Computed values

Nb2CN in P3m1
functional: r2SCAN
DOS within ~0.2 eV of E_F: 0.648 states/eV per atom
average v_F: 3.499 10⁵ m/s

Au2In in Amm2, +1.5% (001) biaxial strain
functional: PBE
unit-cell edge length a: 4.462 Å
unit cell dimension b: 3.397 Å
unit cell dimension c: 15.99 Å
density: 13.94 g/cm^3
average nearest-neighbor distance: 2.892 Å
distance from gold to the closest atom in its first coordination shell: 2.865 Å

ordered Ge0.375Si0.625 in P3m1
functional: HSEsol
calculated minimum direct energy gap: 1.171 eV

α-iron disilicide
functional: PET-OMat-S (machine-learned potential)
C44: 93.01 GPa
ν_VRH: 0.234
longitudinal sound velocity v_l (polycrystalline): 8.076 km s⁻¹
polycrystalline shear wave velocity: 4.762 km s⁻¹
elastic-constant Debye temperature T_D: 676.5 K
lab value: FeSi2 (Cmce): Debye temperature 613 K (calorimetric)

ordered Hf0.5Ti0.5O2 in P-4m2, external pressure of 6 GPa
functional: LDA
atomic volume: 10 Å³ per atom

NaSr2CBr in P4mm
functional: PBE
unit-cell edge length a: 5.481 Å
unit cell dimension c: 5.121 Å
density: 3.132 g/cm^3
average nearest-neighbor distance: 2.734 Å
distance from bromine to the closest atom in its first coordination shell: 3.236 Å
largest Br–ligand distance in the first coordination shell: 3.236 Å

CrNbS4, sheet, on the lattice of CrNbSe4
functional: optB86b-vdW
magnetization M: 0.5 Bohr magnetons per atom

cubic BiAlO3, external pressure of 8 GPa
functional: PET-MAD-S 1.6 (machine-learned potential)
atomic volume: 10 Å³ per atom

ordered Si2.5Ge0.5N4 in Cc, +2% (001) biaxial strain
functional: LDA
average electron effective mass: 0.55 m₀

In2Al3P2As3 in R3m
functional: MACE-MPA-0 (machine-learned potential)
atomic volume: 25 Å³ per atom

IrCoAl2 in P4/mmm
functional: PBE
magnetization M: 0.1 Bohr magnetons per atom

SnGeSi2O8 in P1, -3% (001) biaxial strain
functional: HSE06@PBE
calculated bandgap energy: 5.1 eV

LiH in Fm-3m, +1% biaxial strain in the (001) plane
functional: MACE-MPA-0 (machine-learned potential)
atomic volume: 8 Å³ per atom
lab value: unstrained LiH (Fm-3m): volume 8.45 Å³/atom (diffraction)

BaPbHf2O6 in P4/mmm, -2.4% (001) biaxial strain
functional: r2SCAN+SOC
hole effective mass (harmonic mean over directions): 0.512 m₀
E_strained − E_unstrained: 21.44 meV/atom
average in-plane normal stress (+ tensile, − compressive): -10.51 GPa

PbVGe2 in R3m
functional: PBE
remark: not the ground state
magnetization M: 0.6 Bohr magnetons per atom

LuVIn in Fmm2, +1.5% biaxial strain in the (010) plane
functional: revPBE
DOS within ~0.4 eV of E_F: 0.633 states/eV per atom
largest on-site spin moment: 2.700 Bohr magnetons

zinc(II) chloride (ZnCl2) in R-3m
functional: HSE06
calculated minimum direct energy gap: 5.585 eV

Pd5IrGeSi2 in Amm2, +3% (010) biaxial strain
functional: PBE
DOS within ~0.2 eV of E_F: 0.367 states/eV per atom
E_strained − E_unstrained: 8.367 meV/atom
average in-plane normal stress (+ tensile, − compressive): 3.492 GPa

Gd2Ag5Al5 in Pmmm
functional: PBE+U
atomic volume: 19 Å³ per atom

Bi2FeAlO6 in C2/m
functional: r2SCAN
remark: doubtful
magnetization M: 0.2 Bohr magnetons per atom

SnGe3Te4 in Cm, +2.4% biaxial strain in the (001) plane, other dimensions held
functional: SCAN
calculated bandgap energy: 0.5 eV

NbMo in Pm-3m
functional: PBE
atomic volume: 17 Å³ per atom

AuGaBr4, atomically thin sheet, fixed AgGaBr4 cell
functional: PBEsol
electron affinity (EA): 4.7 eV

MnFeCo2Ni4 in Pmm2, uniaxially strained by -0.5% along [001]
functional: PBEsol
DOS within ~0.2 eV of E_F: 1.080 states/eV per atom
spin polarization around the Fermi energy: -4.06 %
largest on-site spin moment: 2.731 Bohr magnetons
E_strained − E_unstrained: 0.153 meV/atom
uniaxial stress (tension positive): -0.874 GPa

Bi2Al4O9 in Pbam, +2% biaxial strain in the (001) plane
functional: PBEsol
largest O–ligand distance in the first coordination shell: 2.158 Å
perpendicular strain ε_⊥ along the (001) normal: -0.919 %

YPt2Si2 in P4/nmm
functional: MACE-MPA-0 (machine-learned potential)
atomic volume: 17 Å³ per atom

ordered Hf0.4Zr0.6O2 in R-3m, uniaxially strained by -1% along [0001]
functional: PBE
hole effective mass (harmonic mean over directions): 0.718 m₀
E_strained − E_unstrained: 0.666 meV/atom
uniaxial stress (tension positive): -1.802 GPa

Ca2SnTiO6 in Pmm2
functional: r2SCAN
average electron effective mass: 1.09 m₀

GaAlAsSb in P3m1
functional: PET-MAD-S 1.6 (machine-learned potential)
C44: 27.54 GPa
ν_VRH: 0.258
Vickers hardness H_V from an empirical formula: 4.902 GPa
longitudinal sound velocity v_l (polycrystalline): 4.624 km s⁻¹
polycrystalline shear wave velocity: 2.640 km s⁻¹
elastic-constant Debye temperature T_D: 294.3 K

beta-Si3N4 in P63/m
functional: HSE06+D3(BJ)
calculated bandgap energy: 5.7 eV
lab value: Si3N4 (amorphous): band gap 5.0 eV (298 K)

Cu3Au-type Pt3In
functional: LDA
C44: 100.8 GPa
ν_VRH: 0.354
longitudinal sound velocity v_l (polycrystalline): 4.350 km s⁻¹
polycrystalline shear wave velocity: 2.066 km s⁻¹
elastic-constant Debye temperature T_D: 276.5 K
lab value: Debye temperature 272 K (Cu3Au type, calorimetric, extrapolated to 0 K)

ZrSiC2 in P3m1
functional: PBE
remark: doubtful
hole effective mass (harmonic mean over directions): 0.357 m₀